{"compound": "CsTl(NO3)2", "space_group": "No. 25", "system": "gap: HSE06, wavelength: 589, thickness: 500", "method": "r²SCAN with independent particles and HSE06's gap, at 589 nm", "refractive index at 589 nm": 1.74, "birefringence at 589 nm": 0.249}
{"compound": "Ba2HfSbO6", "space_group": "No. 160", "system": "gap: G0W0, wavelength: 589, thickness: 500", "method": "r²SCAN with independent particles and G0W0's gap, at long wavelengths", "long-wave refractive index by independent particles": 2.07, "long-wave birefringence by independent particles": 0.017}
{"compound": "BiMoSbO6", "space_group": "No. 29", "method": "r²SCAN", "least principal strain coefficient in a field along the polar axis [pC/N]": -18.5, "largest coupling of a shear thickness vibration [%]": 53.3, "largest transverse coefficient e31,f of a clamped film [C/m²]": 2.32, "largest harvesting figure e31,f²/ε [GPa]": 14.5}
{"compound": "PdTe (palladium monotelluride)", "space_group": "No. 166", "method": "vdW-DF-cx", "density [g/cm³]": 8.72, "energy above competing phases [meV/atom]": 67, "states at Fermi level [per eV per atom]": 0.55, "lab value": "PdTe (kotulskite, nickeline type, P63/mmc): density = 9.18 g/cm³"}
{"compound": "ScIr3B", "space_group": "Pm-3m", "system": "compare: mixture", "method": "LDA", "volume in LDA [Å³ per atom]": 13.52, "formation energy in LDA [eV per atom]": -0.639, "lab value": "volume = 12.79 Å³/atom (diffraction)"}
{"compound": "PdPtAl2", "space_group": "No. 225", "method": "r²SCAN", "formation energy [eV per atom]": -0.97}
{"compound": "Na2TiO3", "space_group": "No. 15", "method": "r²SCAN", "volume [Å³ per atom]": 13.2}
{"compound": "Li6SiAs", "space_group": "No. 187", "method": "r²SCAN+rVV10", "density [g/cm³]": 1.85, "cohesive energy [eV/atom]": 2.68, "states at Fermi level [per eV per atom]": 0.25}
{"compound": "Pb2ThGe2O8", "space_group": "No. 12", "method": "r²SCAN+rVV10", "volume [Å³ per atom]": 14.5}
{"compound": "TlPdPS4", "space_group": "No. 132", "method": "r²SCAN+rVV10", "density [g/cm³]": 3.94, "energy above competing phases [meV/atom]": 34, "cohesive energy [eV/atom]": 3.64}
{"compound": "(ClO2)SbF6", "space_group": "No. 35", "method": "HSE", "calculated least direct gap [eV]": 4.26}
{"compound": "Hf3TcNi2Sb3", "space_group": "No. 119", "method": "r²SCAN", "volume [Å³ per atom]": 19.6}